AlBe4Y (space group F-43m, no. 216), (100) face by r2SCAN -> work function 4.06 eV
Sm16AsS15 (space group Pmmm), (401) surface by r2SCAN -> work function 2.34 eV
Mn2PrSi2 (space group I4/mmm, no. 139), (103) face by r2SCAN -> work function 3.69 eV
PdMn3 (space group Immm, no. 71), (31-1) face by r2SCAN -> work function 4.36 eV
LiFeCo2 (space group P4/mmm), (001) surface, another cut by r2SCAN -> work function 2.97 eV
ThC (space group Cmcm), (011) surface by r2SCAN -> work function 3.13 eV
Tc2Nb (space group I4/mmm, no. 139), (101) face by r2SCAN -> work function 4.38 eV
InMg (space group I41/a, no. 88), (110) face by r2SCAN -> work function 3.93 eV
tungsten dinitride (WN2) (space group P-6m2, no. 187), (0001) face by r2SCAN -> work function 6.72 eV
FeMnB (space group P63mc, no. 186), (11-20) face, no spin by PBEsol -> work function 4.43 eV
ZrCo2Ge (space group Fm-3m, no. 225), (210) face by r2SCAN -> work function 3.75 eV
TiSc4N4 (space group I4/m, no. 87), (001) face by r2SCAN -> work function 2.76 eV
GaVTi2 (space group Fm-3m, no. 225), (110) face by r2SCAN -> work function 4.38 eV
PdNb3 (space group Pm-3n, no. 223), (210) face by r2SCAN -> work function 4.04 eV
Re2TaC (space group I4/mmm, no. 139), (110) face by r2SCAN -> work function 4.72 eV
Tl2RuLa5 (space group Pbam, no. 55), (201) face by r2SCAN -> work function 3.15 eV
vanadium ditelluride (VTe2) (space group C2/m, no. 12), (001) face by r²SCAN+rVV10 -> work function 5.18 eV [lab value: VTe2 (P-3m1): work function = 4.7 eV (film, 1 layer, (001) face, 300 K, synchrotron photoemission)]
Zn2CuRh (space group Fm-3m, no. 225), (211) face by r2SCAN -> work function 4.49 eV
K2RbI2 (space group P4/nmm, no. 129), (112) face by r²SCAN+rVV10 -> work function 2.00 eV
Co2MnAs (space group I-4, no. 82), (110) face by r2SCAN -> work function 4.34 eV
Fe6Mn2Ta (space group R-3, no. 148), (22-43) face by r2SCAN -> work function 3.74 eV
Ru3VHf2 (space group P-3m1, no. 164), (10-12) face by r2SCAN -> work function 4.32 eV
FeScC (space group P42/mmc, no. 131), (101) face by r2SCAN -> work function 3.26 eV
Ni2FeGe3 (space group Pnma, no. 62), (111) face by r2SCAN -> work function 4.63 eV